With SevenNet-0 (machine-learned potential), we obtain for stishovite (SiO₂) (space group P4₂/mnm, No. 136) a bulk modulus of 310 GPa. When SiO2 (P42/mnm) is measured, the bulk modulus is 298 GPa (rutile, 300 K).
Calculations on B2 HfRu with PBE yield a bulk modulus of 202 GPa.
With PBEsol, we obtain for B2 HfPt (remark: doubtful) a bulk modulus of 198 GPa.
With PET-OMat-S (machine-learned potential), we obtain for Cu2NCl (space group P3m1) a bulk modulus of 60 GPa.
With PET-OMat-S (machine-learned potential), we obtain for MoHg6 (space group Fm-3m) a bulk modulus of 75 GPa.
With MACE-MPA-0 (machine-learned potential), we obtain for GeS₂O₆ (space group P2₁/c, No. 14) a bulk modulus of 45 GPa.
With rigid-ion Morse (force field), we obtain for ordered Ba₀.₅Ca₀.₅TiO₃ (space group Fm-3m, No. 225) a bulk modulus of 168 GPa.
With AM05, we obtain for HfC (space group Fm-3m, No. 225) (on the lattice of TaC) a bulk modulus of 393 GPa. Experimentally, unstrained HfC (Fm-3m) has a bulk modulus of 241 GPa (298 K).
With PBE, we obtain for GaAl₂Sb₂As (space group P3m1, No. 156) a bulk modulus of 52 GPa.
Calculations on L12 Ni₃Al with MACE-MPA-0 (machine-learned potential) yield a bulk modulus of 160 GPa. Experiment gives it a bulk modulus of 165 GPa (powder, energy-dispersive XRD in diamond anvil cell).
Calculations on PbCNi3 (space group Pm-3m) (on the lattice of MgCNi3) with PBE yield a bulk modulus of 261 GPa.
Calculations on Fe₃GaC (space group Pm-3m, No. 221) with PBEsol (remark: doubtful) yield a bulk modulus of 250 GPa.